Computed values

crystal  space group  case  experiment  theory  remark  calculated band gap [eV]
monoclinic ZrHf<sub>2</sub>O  Cc, no. 9  +0.5% biaxial strain in the (001) plane  -  DFT-HSE06  -  0.0
MgSn2Se3  C2/m  Imm2 order  -  DFT-HSE06  -  0.4
triclinic Ga<sub>3</sub>InLa<sub>4</sub>O<sub>12</sub>  P-1, no. 2  -  -  B1WC  -  4.9
rhombohedral Nb<sub>5</sub>C<sub>4</sub>N  R-3m, no. 166  -  -  DFT-HSE06  -  0.0
tetragonal Ru<sub>3</sub>AgNi<sub>2</sub>Pt<sub>2</sub>  I4mm, no. 107  -  -  WC  -  0.0
orthorhombic SnPd<sub>2</sub>  Cmc2<sub>1</sub>, no. 36  -  SnPd2 (C37, Pnma): band gap = 0 eV (a metal, no gap)  DFT-HSE06  -  0.0
orthorhombic CdLaCsSe<sub>3</sub>  Cmcm, no. 63  -  -  DFT-PBEsol  -  2.1
Te2I  C2/m  -  Te2I (phase not stated): band gap = 0.69 eV (single crystal, thermal gap from conductivity, electrical conductivity vs temperature)  rev-vdW-DF2  doubtful: the gap is so narrow that the bands may be crossed or inverted  0.1
4H-gallium(II) selenide  -  -  GaSe (P63mc): band gap = 2.3 eV (film, 3 layers, 77 K, scanning tunnelling spectroscopy)  GAM  -  1.1
trigonal Pd<sub>2</sub>PtCoSi<sub>5</sub>  P3m1, no. 156  +1.5% uniaxial strain along [0001]  -  rev-vdW-DF2  -  0.0
C4H8N2O4  C2/m  at 4 GPa  -  DFT (LDA)  -  2.6
monoclinic ZnLiKO<sub>2</sub>  C2/m, no. 12  +3.6% uniaxial strain along [001], other dimensions held  -  DFT-HSE06  -  3.8